Calculated properties

L21 AlHfPd₂ by HSE06+D3 => atomic volume 15.6 Å^3/atom
rhombohedral Bi₂Te₃ (R3̄m, #166) by revPBE (remark: it relaxed far from the starting structure) => atomic volume 49.3 Å^3/atom; vs experiment: volume = 33.87 Å³/atom (diffraction)
Sc₂CdS₄ (Fd3̄m, #227) by rVV10 => atomic volume 22.7 Å^3/atom
Mn5Si3-type Ti₅Si₃ by r2SCAN+D3 => atomic volume 15.0 Å^3/atom; vs experiment: volume = 15.57 Å³/atom (diffraction)